First-principles data

compound	space group	system	functional	remark	volume [Å3/atom]	lab value
Si6Ge5Sn	P3m1	uniaxially strained by +2% along [0001]	PET-OMat-S (machine-learned potential)	-	23.2	-
ordered AlP0.75As0.25	R3m	uniaxially strained by +1% along [11-20]	DFT-PBEsol	-	21.2	-
Si5C7	Amm2	at 1 GPa	rev-vdW-DF2	-	12.8	-
Cs2MnFeS4	Imm2	-	DFT-PBE	not the ground state	29.8	-
ordered Ge0.75Si0.25	P-6m2	uniaxially strained by -1% along [0001]	DFT (LDA)	-	21.0	-
ZrWMo	Imma	-	DFT-PBEsol	-	18.0	-
Hf4RuN5	I4/mmm	-	DFT-PBE	-	11.4	-
ordered Cd0.5Hg0.5S	Pmm2	-	PET-OMat-S (machine-learned potential)	-	26.6	-
Pb2OF2	Cmmm	-	DFT-PBEsol	-	17.5	Pb2OF2 (P42/nmc): volume = 19.02 Å³/atom (diffraction)
AlB3N4	Imm2	at 1.5 GPa	PBE+D3(BJ)	-	9.5	-
HfNbCN	R3m	uniaxially strained by -3% along [1-100]	DFT (LDA)	-	10.9	-
ordered Ca0.5Sr0.5SnO3	P4/mmm	-	rigid-ion Morse (force field)	-	13.2	-
Pb2FeNbO6	P4/mmm	uniaxially strained by +1.6% along [001]	DFT-PBEsol	-	12.5	-
ordered Mg0.25Cd0.5Zn0.25Te	I-4	(001)-plane biaxial strain: -1%	DFT-PBE	-	33.7	-
NbMoN2	Pmma	-	DFT-PBEsol	-	10.3	-
InHgO	Pmmm	at 15 GPa	DFT-PBEsol	-	16.4	-
ordered RuGe0.75Si0.25	R3	(0001)-plane biaxial strain: -2%	DFT (r2SCAN)	-	13.6	-
Zr2TiO6	P-3m1	at 3 GPa	DFT-PBE	-	10.5	-
B1 CdS	-	-	r²SCAN+D4	-	20.1	CdS (F-43m): volume = 24.81 Å³/atom (diffraction)
AgIn	P4/mmm	started as P4/mmm	optB88-vdW	-	21.5	-
α-MoSi2	-	-	DFT (LDA)	-	13.1	volume = 13.42 Å³/atom (diffraction)
Si	P63/mmc	-	DFT-PBEsol	-	14.0	Si (Fd-3m): volume = 20.02 Å³/atom (diffraction)
LiScO2	P41212	-	MACE-MPA-0 (machine-learned potential)	-	13.3	-
MoIrSi	F-43m	-	PET-OMat-S (machine-learned potential)	-	16.7	-